DFT results

According to r2SCAN+SOC, HfAu$_{2}$Al (space group P6$_{3}$/mmc, hexagonal) has a volume per atom of 18.1 Å³/atom. In experiments on NaInS2 (R-3m), the volume is 20.76 Å³/atom (diffraction). According to r²SCAN, NaInS$_{2}$ (space group P$\bar{3}$m1, trigonal) has a volume per atom of 21.2 Å³/atom. At the r²SCAN level, In$_{2}$Al$_{2}$N$_{3}$Sb (space group Pm, monoclinic) (biaxially strained by +3% in the (100) plane) shows a volume per atom of 17.3 Å³/atom. Experimentally, CsSnF3 (P21/c) has a volume of 22.72 Å³/atom (296 K, diffraction). At the r²SCAN level, CsSnF3 (space group R3c) shows a volume per atom of 23.3 Å³/atom. At the PET-OMAD-S (machine-learned potential) level, ordered Sc$_{0.5}$Al$_{0.5}$N (space group P3m1, trigonal) (biaxially strained by -1.6% in the (0001) plane) shows a volume per atom of 12.1 Å³/atom. According to r²SCAN, Mg$_{2}$CdZnSe$_{4}$ (space group Cm, monoclinic) (biaxially strained by +1.6% in the (001) plane) has a volume per atom of 26.4 Å³/atom. According to optB88-vdW, K$_{2}$NaLiSe$_{2}$ (space group P$\bar{4}$m2, tetragonal) has a volume per atom of 26.6 Å³/atom. As measured, Mo2N (I41/amd) has a volume of 11.76 Å³/atom (diffraction). At the GGA-PBEsol level, Mo2N (space group Pmmn) shows a volume per atom of 11.7 Å³/atom. In experiments on unstrained BaSi2 (P-3m1), the volume is 25.20 Å³/atom (diffraction). At the r2SCAN+SOC level, trigonal BaSi2 (space group P-3m1) (-0.75% biaxial strain in the (11-20) plane) shows a volume per atom of 25.3 Å³/atom. As measured, CaGaN (P4/nmm) has a volume of 16.05 Å³/atom (diffraction). According to r²SCAN, CaGaN (space group P4/nmm, tetragonal) has a volume per atom of 15.9 Å³/atom. At the vdW-DF-C09 level, C15 LaCo$_{2}$ shows a volume per atom of 15.2 Å³/atom. According to r²SCAN, InGaPAs (space group R3m) has a volume per atom of 24.3 Å³/atom. At the r2SCAN+SOC level, TaP (space group I4$_{1}$md, tetragonal) (biaxially strained by +1.6% in the (001) plane) shows a volume per atom of 16.0 Å³/atom. According to r²SCAN, PtAgCu2 (space group I4/mmm) has a volume per atom of 13.8 Å³/atom. According to LDA, KClF$_{2}$ (space group R$\bar{3}$m, rhombohedral) has a volume per atom of 21.0 Å³/atom. According to LDA, TaCu3 (space group P4/mmm) has a volume per atom of 13.0 Å³/atom.